Simulation summary

formula  space group  system  theory  computed min. direct gap [eV]  experiment
tetragonal PbSnO2  P4/nmm  +1.6% equibiaxial strain in (001), other strain components zero  PBE+D3(BJ)  1.731  -
Pb2HfTiO6  I4/m  -2.25% biaxial strain in the (001) plane, other dimensions held  DFT-PBEsol  2.211  -
tetragonal CaZrO2I2  P4mm  at a pressure of 1 GPa  HSE06@PBE  3.626  -
WMoS2Se2  P3m1  -  GFN1-xTB (tight binding)  1.240  WMoS2Se2 (alloy, P63/mmc): optical gap 1.74 eV (nanostructure, UV-Vis absorbance)
SnZnS2  -  sheet, on the lattice of SnZnSe2  DFT-r2SCAN  1.871  -
tetragonal Na2Cu2SeTe  P4mm  -  WC  0.178  -
cubic titanium orthosilicate  F-43m  -  DFT (LDA)  4.140  -
CdZn5O6  P3m1  at 8 GPa  HSE06@PBE  1.746  -
Sc3B5N8  Pmm2  -  rev-vdW-DF2  0.501  -
orthorhombic W2Se3Te  Pmm2  -  HSEsol  1.344  -
hexagonal Sc2LuAlO6  P-6m2  -  DFT-HSE06  5.298  -
orthorhombic bismuth selenochloride  Pnma  at a pressure of 6 GPa  PBE0@PBE  2.621  -